Computed values

W3MoS4Se4 (Pmm2), +1% biaxial strain in the (010) plane / PBE+D3(BJ) / volume 19 Å³ per atom
WS3 (P6/mmm), at 4 GPa / GFN1-xTB (tight binding) / density of states within about 0.4 eV of the Fermi level 0.290 states/eV per atom
BaAg₂Ga (R-3m), +1.5% biaxial strain in the (0001) plane / DFT-PBEsol / density of states within about 0.2 eV of the Fermi level 0.579 states/eV per atom / energy relative to the unstrained cell 4.123 meV/atom / mean in-plane stress, positive in tension 1.630 GPa
Cs₂AuInCl₆ (P4/mmm) / DFT-PBEsol / formation energy -1.3 eV per atom
PbMgFeH₆ (F-43m) / DFT-PBEsol / volume 9 Å³ per atom
CoZn5O6 (P3m1), +1% biaxial strain in the (0001) plane / DFT-PBEsol / magnetic moment 0.3 μB per atom
Sr₂PtTeO₆ (I4/m), +1.5% biaxial strain in the (100) plane / SevenNet-l3i5 (machine-learned potential) / volume 14 Å³ per atom
ScBiO₃ (R32) / DFT-PBEsol / volume 14 Å³ per atom; vs experiment: ScBiO3 (C2): volume 13.73 Å³/atom (diffraction)
W₄Se₃Te₅ (Pm), +1% biaxial strain in the (001) plane / PBE+D3(BJ) / volume 23 Å³ per atom
zinc-blende SiGe (F-43m), -1.5% biaxial strain in the (001) plane / Tersoff (force field) / energy relative to the unstrained cell 4.678 meV/atom / mean in-plane stress, positive in tension -2.380 GPa
Zr₂Nb₂MoC₅ (R-3m) / PET-OMat-S (machine-learned potential) / lowest optical phonon at the zone centre (negative if imaginary) 70.99 cm⁻¹
SbNbO₄ (Cmmm) / DFT-PBEsol / lattice constant a 7.025 Å / lattice constant b 7.139 Å / lattice constant c 3.181 Å / density 5.800 g/cm³ / mean distance to the nearest neighbour 2.026 Å / shortest distance from Nb to its first shell of neighbours 1.947 Å; vs experiment: SbNbO4 (stibiocolumbite, Pna21): density 5.68 g/cm³ (calculated from unit cell, X-ray)